First-principles data

LiScPtSn (F-43m, cubic) by DFT (r2SCAN) -> volume per atom 17 Å³ per atom
ordered Sn0.375Ge0.625 (R3m, rhombohedral) by DFT (r2SCAN) -> volume per atom 27 Å³ per atom
InPO2S2 (P1, triclinic) by WC -> volume per atom 20 Å³ per atom
GaAl2P3 (P3m1, trigonal) by DFT (r2SCAN) -> volume per atom 20 Å³ per atom
Zn2Hg2SeTe3 (P3m1, trigonal) by hybrid DFT (HSE06) -> volume per atom 31 Å³ per atom
GeSi5 (P3m1), -2.25% biaxial strain in the (0001) plane by GFN1-xTB (tight binding) -> volume per atom 22 Å³ per atom
L12 TiPt3 by DFT-PBEsol -> volume per atom 15 Å³ per atom; vs experiment: volume = 14.80 Å³/atom (diffraction)
tantalum hemicarbide (Ta2C) (R-3m, rhombohedral) by mBEEF -> volume per atom 14 Å³ per atom; vs experiment: Ta2C (P-3m1): volume = 13.77 Å³/atom (293 K, diffraction)
InGa2AsBi2 (I-4m2) by PET-MAD-S 1.6 (machine-learned potential) -> volume per atom 31 Å³ per atom
Ba5SrTe2Se4 (C2/m, monoclinic) by DFT (r2SCAN) -> volume per atom 38 Å³ per atom
BaVO2 (R-3m) by HSEsol (remark: not the ground state) -> volume per atom 14 Å³ per atom
KBaAs (F-43m, cubic) by mBEEF -> volume per atom 40 Å³ per atom